DFT results

| Compound | Symmetry | Theory | Length of lattice vector a [Å] | c [Å] | Mass density [g/cm³] | Average nearest-neighbor distance [Å] | min. Mg–1NN distance [Å] | Largest Mg–ligand distance in the first coordination shell [Å] | experiment |
|---|---|---|---|---|---|---|---|---|---|
| NaMgAs | P4/nmm | PBE | 4.419 | 7.175 | 2.896 | 2.799 | 2.704 | 2.704 | a = 4.417, c = 7.13 Å (diffraction) |